Computed values

alpha-MgCl₂ | r²SCAN+D3(BJ) | lowest optical phonon at the zone centre (negative if imaginary): 163.0 cm⁻¹ | mean lattice thermal conductivity at 300 K: 7.626 W/(m K) | lattice thermal conductivity across the c axis at 300 K: 10.68 W/(m K) | mean lattice thermal conductivity at 300 K with a single isotope of each element: 7.817 W/(m K)
NiAs-type NbS (#194) | HSEsol | density of states within about 0.2 eV of the Fermi level: 0.516 states/eV per atom | mean Fermi velocity: 6.743 10⁵ m/s
BaSbO₃ (#12), in the BaBiO₃ lattice | MACE-MPA-0 (machine-learned potential) (remark: without LO-TO splitting) | highest zone-center phonon: 553 cm-1 [experiment: unstrained BaSbO3 (breathing-distorted cubic perovskite, Fm-3m): highest zone-centre phonon = 672 cm⁻¹ (powder, Raman scattering)]
Cu3Au-type Ni₃In, +2.4% [001] uniaxial strain | HSE06 | lowest optical phonon at the zone centre (negative if imaginary): 140.1 cm⁻¹
RbKMg₂As₂ (#99) | PBEsol (remark: without LO-TO splitting) | highest zone-center phonon: 292 cm-1
Ba₂BiTaO₆ (#148), 20 GPa | r2SCAN | volume: 14.1 Å³/atom
ZrTiAg (#107), [100] axis strained by +2%, remaining dimensions unchanged | r2SCAN | density of states within about 0.2 eV of the Fermi level: 0.576 states/eV per atom | mean Fermi velocity: 3.551 10⁵ m/s | energy relative to the unstrained cell: 3.884 meV/atom | uniaxial stress, positive in tension: 3.250 GPa
Y₂CuGa (#225) | PET-OMat-S (machine-learned potential) | volume: 22.2 Å³/atom
ZnCd₃O₂S₂ (#5) | PBEsol | formation energy: -0.87 eV/atom
VTe₂ (#164) | rVV10+SOC | computed band gap: 0.00 eV
BaMo₂O₄ (#74) | HSE06 (remark: doubtful) | electron effective mass: 1.25 m_e
CdZn₃O₄ (#38), in the MgZn₃O₄ lattice | PBEsol+D3(BJ) | computed band gap: 0.48 eV [experiment: CdZn3O4 (alloy, P63mc): band gap = 2.46 eV (film, near-band-edge luminescence)]
In₄BiSb₂Se (#121) | r²SCAN+SOC | density of states within about 0.4 eV of the Fermi level: 0.286 states/eV per atom | energy of mixing from In4Sb3Se and In4Bi3Se in the I-42m structure: -0.396 meV/atom
YAlO3 (P3m1) | MACE-MPA-0 (machine-learned potential) | formation energy: -3.16 eV/atom [experiment: YAlO3 (perovskite, Pnma): formation enthalpy = -1813.4 kJ/mol (298 K)]
BaInN (#129) | r²SCAN+rVV10 | formation energy: -0.56 eV/atom
Ti3AlN (Pm-3m) | r2SCAN | lattice constant a: 4.112 Å | density: 4.410 g/cm³ | mean distance to the nearest neighbour: 2.226 Å | mean distance from Al to its 12 nearest neighbours: 2.907 Å [experiment: a = 4.112 Å (powder)]